[r2SCAN] Li1 O4 Sr2 Tl1 (#10): volume = 14.8 Å³/atom
[r2SCAN] Ir2 Mn1 (#62): volume = 13.8 Å³/atom
[r2SCAN] Gd1 Lu1 Ni4 (#216): volume = 14.8 Å³/atom
[r2SCAN+rVV10] KNb3O8 (P21/m): volume = 15.3 Å³/atom; vs measured: KNb3O8 (Cmcm): volume = 14.91 Å³/atom (diffraction)
[r2SCAN] LuCoTeO6 (P312): volume = 11.5 Å³/atom
[r2SCAN+rVV10] Sb2S3 (C2/m): volume = 25.5 Å³/atom; vs measured: Sb2S3 (Pnma): volume = 24.25 Å³/atom (173 K, diffraction)
[r2SCAN] P2 Ra1 Zn2 (#62): volume = 22.0 Å³/atom
[r2SCAN+rVV10] Na4OI2 (I4/mmm): volume = 23.9 Å³/atom; vs measured: volume = 24.67 Å³/atom (diffraction)
[PBE] CsCl-type LaIn (#221): volume = 31.1 Å³/atom
[r2SCAN+rVV10] Na6BiH2Br (P4/mmm): volume = 22.0 Å³/atom
[r2SCAN+rVV10] Ba2 Br1 F3 (#164): volume = 21.5 Å³/atom
[r2SCAN] C2 Na2 (#139): volume = 19.0 Å³/atom; vs measured: C2 Na2 (I41/acd): volume = 18.01 Å³/atom (diffraction)
[r2SCAN] ordered Ga2Se2.5S0.5 (#1): volume = 24.6 Å³/atom
[HSEsol] Cs2NaBi (P63/mmc): volume = 45.9 Å³/atom
[r2SCAN] F3 Hf2 O4 Tl3 (#139): volume = 16.7 Å³/atom
[r2SCAN] ordered Ba0.5Ca0.5MnO3 (#190): volume = 11.8 Å³/atom
[PBE] CaPt2B (P6222): volume = 16.6 Å³/atom
[HSEsol] In1 Mg1 P1 Te1 (#24): volume = 28.8 Å³/atom
[r2SCAN] Ta6 Zn17 (#123), spin-paired calculation: volume = 15.2 Å³/atom
[PBE] La2 Lu1 O6 Y1 (#14): volume = 15.2 Å³/atom
[r2SCAN+U] Co1 F4 (#88): volume = 12.4 Å³/atom
[r2SCAN] Cu1 F3 Na1 (#72): volume = 12.0 Å³/atom
[r2SCAN] Li7Rh2Cd4Ge3 (P-4m2): volume = 15.6 Å³/atom
[r2SCAN+U] Co4Sb2O7 (R3m): volume = 15.0 Å³/atom